Calculated properties

α-Sn (Fd-3m) by PBEsol (remark: without LO-TO splitting) -> highest-frequency Γ mode without LO–TO splitting 181 cm⁻¹; vs measured: Sn (diamond cubic (alpha-Sn), Fd-3m): highest zone-centre phonon = 198 cm⁻¹ (film, 300 K, Raman spectroscopy)
B1 niobium carbide by r2SCAN (remark: without LO-TO splitting) -> highest-frequency Γ mode without LO–TO splitting 511 cm⁻¹; vs measured: zone-centre TO phonon = 567 cm⁻¹ (zone-centre optical mode, TO and LO not distinguished)
zincblende Si0.5Ge0.5 by PBEsol (remark: without LO-TO splitting) -> highest-frequency Γ mode without LO–TO splitting 410 cm⁻¹; vs measured: Si0.5Ge0.5 (diamond-type random alloy, Fd-3m): highest zone-centre phonon = 490 cm⁻¹ (film, 300 K, Raman scattering)
3R-silver indium oxide by PBEsol (remark: without LO-TO splitting) -> highest-frequency Γ mode without LO–TO splitting 601 cm⁻¹; vs measured: highest zone-centre phonon = 614 cm⁻¹ (3-layer polytype, powder, Raman)
Janus SnSSe (P3m1, trigonal) by LDA (remark: without LO-TO splitting) -> highest-frequency Γ mode without LO–TO splitting 306 cm⁻¹
NbFeAs (F-43m) by LDA (remark: without LO-TO splitting) -> highest-frequency Γ mode without LO–TO splitting 293 cm⁻¹
K3OI (Pm-3m), at 4 GPa by PBEsol (remark: without LO-TO splitting) -> highest-frequency Γ mode without LO–TO splitting 293 cm⁻¹
KMgAs (P4/nmm) by PBEsol (remark: without LO-TO splitting) -> highest-frequency Γ mode without LO–TO splitting 295 cm⁻¹
ordered In0.5Al0.5N (R3m, rhombohedral) by PBEsol (remark: without LO-TO splitting) -> highest-frequency Γ mode without LO–TO splitting 717 cm⁻¹
D022 titanium trialuminide (I4/mmm, tetragonal), external pressure of 6 GPa by EAM (force field) (remark: doubtful: it relaxed to a cell whose proportions differ from the given one's by over 8%; without LO-TO splitting) -> highest-frequency Γ mode without LO–TO splitting 427 cm⁻¹
Ca1 P2 Ru2 (I4/mmm, tetragonal) by PBEsol (remark: without LO-TO splitting) -> highest-frequency Γ mode without LO–TO splitting 392 cm⁻¹
LiMgPdSn (F-43m) by PET-OMAD-S (machine-learned potential) (remark: without LO-TO splitting) -> highest-frequency Γ mode without LO–TO splitting 344 cm⁻¹
zincblende gallium arsenide, (111) plane strained biaxially by -3% by PBEsol (remark: without LO-TO splitting) -> highest-frequency Γ mode without LO–TO splitting 285 cm⁻¹; vs measured: unstrained GaAs (F-43m): highest zone-centre phonon = 269.1 cm⁻¹ (polycrystal, 295 K, micro-Raman)
CoW2 (Fm-3m) by PET-OMat-S (machine-learned potential) (remark: without LO-TO splitting) -> highest-frequency Γ mode without LO–TO splitting 177 cm⁻¹
C1 Cd1 Ti3 (Pm-3m, cubic) by PBE (remark: without LO-TO splitting) -> highest-frequency Γ mode without LO–TO splitting 640 cm⁻¹
Ag1 Cu1 Pt2 (P4/mmm, tetragonal) by EAM (force field) (remark: without LO-TO splitting) -> highest-frequency Γ mode without LO–TO splitting 216 cm⁻¹
hexagonal zinc sulfide by AM05 (remark: without LO-TO splitting) -> highest-frequency Γ mode without LO–TO splitting 335 cm⁻¹; vs measured: ZnS (F-43m): highest zone-centre phonon = 278 cm⁻¹ (at 16 K, by Raman scattering)
Ag1 In1 (P-6m2, hexagonal) by PBEsol (remark: without LO-TO splitting) -> highest-frequency Γ mode without LO–TO splitting 159 cm⁻¹
ordered Ga0.75Al0.25Sb (P-43m, cubic) by PBEsol (remark: without LO-TO splitting) -> highest-frequency Γ mode without LO–TO splitting 313 cm⁻¹
Cd3 Pd2 (P-3m1, trigonal) by PET-OMAD-S (machine-learned potential) (remark: without LO-TO splitting) -> highest-frequency Γ mode without LO–TO splitting 187 cm⁻¹
cubic strontium fluoride by LDA (remark: without LO-TO splitting) -> highest-frequency Γ mode without LO–TO splitting 303 cm⁻¹; vs measured: highest zone-centre phonon = 383 cm⁻¹ (fluorite, 300 K)
chalcopyrite copper aluminum ditelluride by PET-OMAD-S (machine-learned potential) (remark: without LO-TO splitting) -> highest-frequency Γ mode without LO–TO splitting 311 cm⁻¹
Mg1 Se3 Zn2 (I-4m2, tetragonal) by PBEsol (remark: without LO-TO splitting) -> highest-frequency Γ mode without LO–TO splitting 321 cm⁻¹
Cd1 Pb1 Se2 (P-4m2, tetragonal) by PBEsol (remark: without LO-TO splitting) -> highest-frequency Γ mode without LO–TO splitting 161 cm⁻¹